{"compound": "NiCo3Fe4B4", "space_group": "#38", "method": "DFT-PBEsol", "magnetic moment per atom [μB/atom]": 0.76}
{"compound": "O", "space_group": "Cmcm", "experiment": "O2 (solid): refractive index = 1.25 (4 K)", "method": "HSE06+D3", "threshold energy for strong absorption (10 per micrometer) [eV]": 2.425, "reflectance at 589 nm [%]": 23.01, "real refractive index (589 nm)": 2.844, "optical constant k at λ = 589 nm": 0.008, "real refractive index (193 nm)": 0.988, "optical constant k at λ = 193 nm": 0.000}
{"compound": "B6As5Sb", "space_group": "#6", "method": "hybrid DFT (HSE06)", "calculated minimum direct energy gap [eV]": 1.720, "median optical transition energy [eV]": 6.258}
{"compound": "ordered In0.75Al0.25Sb0.5As0.5", "space_group": "#156", "method": "PET-MAD-S 1.6 (machine-learned potential)", "second-order elastic constant C44 [GPa]": 20.26, "Poisson's ratio (Hill)": 0.294, "empirically predicted hardness HV [GPa]": 3.689, "longitudinal wave velocity of the polycrystalline aggregate [km s⁻¹]": 3.992, "transverse sound velocity vt of the polycrystalline aggregate [km s⁻¹]": 2.156, "Debye temperature from elastic constants [K]": 230.1}
{"compound": "HfKRbCl6", "space_group": "#82", "method": "RS-DDH+SOC", "calculated minimum direct energy gap [eV]": 7.125}
{"compound": "Ba2Mo2NO5", "space_group": "P4/mmm", "method": "hybrid DFT (HSE06)", "calculated VBM–CBM gap [eV]": 0.00}
{"compound": "Ca3SiO", "space_group": "Pnma", "system": "+1% biaxial strain in the (010) plane", "experiment": "unstrained Ca3SiO (Pnma): band gap = 0.87 eV (powder, diffuse reflectance)", "method": "HSEsol", "calculated VBM–CBM gap [eV]": 0.54}
{"compound": "BaCoSeSO8", "space_group": "Cm", "system": "spins 120° spiral", "method": "vdW-DF-cx+U", "remark": "doubtful", "relative energy vs. the run started with all spins parallel [meV per Co atom]": 0.104}
{"compound": "RuZrSi", "space_group": "#44", "method": "MACE-MPA-0 (machine-learned potential)", "relative energy E_rel (reference: Pnma structure) [meV/atom]": 248.7}
{"compound": "InKCl3", "space_group": "#146", "method": "hybrid DFT (HSE06)", "calculated VBM–CBM gap [eV]": 3.30}
{"compound": "Sn4C5", "space_group": "#12", "method": "hybrid DFT (HSE06)", "density of electronic states g(E) within roughly 0.2 eV on either side of the Fermi level [states/eV per atom]": 0.485}
{"compound": "UNa2Br6", "space_group": "#225", "method": "DFT-PBEsol", "remark": "doubtful", "calculated VBM–CBM gap [eV]": 0.00}
{"compound": "HfSrBaS4", "space_group": "#65", "method": "r2SCAN+SOC", "remark": "doubtful", "effective mass of electrons [mₑ]": 0.27}
{"compound": "ordered BaAg2In1.5Ga0.5", "space_group": "#115", "system": "uniaxially strained by -0.5% along [110]", "method": "DFT-PBEsol", "density of electronic states g(E) within roughly 0.2 eV on either side of the Fermi level [states/eV per atom]": 0.675, "strain energy [meV/atom]": 0.046, "stress along the uniaxial loading direction (positive for tension) [GPa]": -0.085}
{"compound": "Ti6Ge2Pt", "space_group": "#189", "method": "DFT (r2SCAN)", "bulk modulus [GPa]": 145}
{"compound": "21R-SiC", "space_group": "#160", "system": "sheared by +4.5% between the [1-100] and [11-20] axes", "experiment": "unstrained SiC (phase not stated): electron mass = 0.6 m_e (mean value)", "method": "GFN1-xTB (tight binding)", "effective mass of electrons [mₑ]": 0.57}